Simulation summary

hybrid DFT (HSE06) predicts that CaAg2SiSe4 (I-42m) has a calculated band gap of 0.6 eV.

PET-OMAD-S+D3(BJ) (machine-learned potential) gives Ca2GeSiN4 (I-4) a lowest zone-center optical phonon frequency (negative if imaginary) of 167.0 1/cm.

DFT (r2SCAN) predicts that Ga4N3P (P-43m) (remark: without LO-TO splitting) has an ω_max(Γ) of 566 1/cm.

AM05 gives LaRu2SiAs (I4mm) an electronic density of states near the Fermi level (within about 0.2 eV) of 0.445 states/eV per atom.

rVV10 predicts that PbBi2O4 (R-3m) has an elastic tensor component C13 of 36.83 GPa, an elastic tensor component C33 of 76.26 GPa, an elastic tensor component C44 of 15.29 GPa and an isotropic Poisson ratio (VRH) of 0.396.

optB88-vdW predicts that Ag2FeBr4 (Cmmm) has an electronic density of states near the Fermi level (within about 0.4 eV) of 0.427 states/eV per atom, a spin polarization near the Fermi level of -97.26 % and a maximum spin magnetic moment on a single atom of 3.503 μ_B.

DFT (PBEsol) predicts that LaPdGeC (P4/nmm) has an elastic tensor component C33 of 209.2 GPa, an elastic tensor component C44 of 50.69 GPa, an isotropic Poisson ratio (VRH) of 0.324, a speed of sound (longitudinal, polycrystalline) of 4.897 km/s, a transverse sound velocity vt of the polycrystalline aggregate of 2.501 km/s and a Debye temperature from elastic constants of 318.8 K.

DFT (r2SCAN) predicts that NiPdAg2O4 (P2/m) (+2% biaxial strain in the (001) plane) has a cell parameter a of 6.244 Å, a cell length b of 2.932 Å, a c-axis lattice parameter of 6.269 Å, a volumetric mass density of 7.228 g/cm³, an average nearest-neighbour interatomic distance of 1.988 Å and a shortest Ag–neighbor distance in the first coordination shell of 2.096 Å.

hybrid DFT (HSE06) gives Hf2Nb2CN3 (P4/mmm) (remark: doubtful: it includes the strain energy of another functional's geometry) an E_form of -1.3 eV atom⁻¹.

hybrid DFT (HSE06) predicts that CaMgBiH (P4/nmm) has an E_form of -0.6 eV atom⁻¹.

DFT (r2SCAN) predicts that Mg3ZnY2Si4 (Fmmm) (remark: doubtful: the cell and its end members may not have kept one structure) has an energy relative to the composition-weighted average of Mg2YSi2 and Zn2YSi2 in their P4/mmm forms of 3.908 meV/atom.

DFT (PBEsol) gives Mo3CuAl2 (Amm2) an average volume per atom of 14 A^3/atom.

DFT (r2SCAN) gives Cs3ClBr2 (P-3m1) (remark: doubtful) a directional harmonic mean hole mass ⟨1/mh*⟩⁻¹ of 2.306 m0.

DFT (PBEsol) predicts that CdIr2Ge2 (I4/mmm) has a lowest zone-center optical phonon frequency (negative if imaginary) of 45.54 1/cm.

DFT (r2SCAN) gives AlB4N5 (R3m) (at 20 GPa) a lowest zone-center optical phonon frequency (negative if imaginary) of 178.5 1/cm, an average lattice thermal conductivity at room temperature of 272.9 W/m-K, a lattice thermal conductivity perpendicular to the c axis at room temperature of 358.0 W/m-K and an average κL at room temperature (isotopically pure) of 343.8 W/m-K.

LAK gives Hf2AgCu (P4/mmm) a calculated band gap of 0.0 eV.

r2SCAN+D3(BJ)-ATM gives Hf3SnO8 (I-42m) (+1.2% (001) biaxial strain) a static εr of 117. In the lab, unstrained Hf3SnO8 (alloy, Pbcn) shows a static permittivity of 13 (dielectric measurement).

DFT (PBEsol) gives alpha-Ti an electronic density of states near the Fermi level (within about 0.2 eV) of 1.128 states/eV per atom, a mean Fermi velocity ⟨vF⟩ of 2.705 10⁵ m/s, a Drude plasma energy ħω_p averaged over directions of 3.930 eV, an in-plane Drude plasma frequency of 3.892 eV, a Drude plasma frequency for light polarized along c of 4.004 eV and a ρ × λ (directional average) of 11.46 10⁻¹⁶ Ω m². Experimentally, it has a plasma energy of 2.52 eV (Drude fit by eye to infrared optical constants).

vdW-DF-cx gives SrScSb (P4/nmm) an electronic density of states near the Fermi level (within about 0.2 eV) of 1.266 states/eV per atom.

DFT (PBEsol) gives InAl3As4 (Pm) a speed of sound (longitudinal, polycrystalline) of 5.165 km/s, a transverse sound velocity vt of the polycrystalline aggregate of 2.846 km/s and a Debye temperature from elastic constants of 326.8 K.

rVV10 gives NaLiH6PtO6 (P3) an E_form of -1.2 eV atom⁻¹.

DFT (PBEsol) gives rock salt MgSe (Fm-3m) ([111] axis strained uniaxially by -1.5%) an average lattice thermal conductivity at room temperature of 11.62 W/m-K, a lattice thermal conductivity perpendicular to the c axis at room temperature of 11.39 W/m-K, a κL,c(300 K) of 12.08 W/m-K and an average κL at room temperature (isotopically pure) of 11.98 W/m-K.

DFT (PBEsol) predicts that KTl3F4 (Pm) has a static εr of 23.

DFT (r2SCAN) gives CsBaSbBr6 (P312) a volumetric mass density of 3.456 g/cm³, an average nearest-neighbour interatomic distance of 2.961 Å, a cell parameter a of 7.941 Å, a c-axis lattice parameter of 7.668 Å and a ⟨dNN⟩ (Ba site, 6-fold coordination) of 3.219 Å.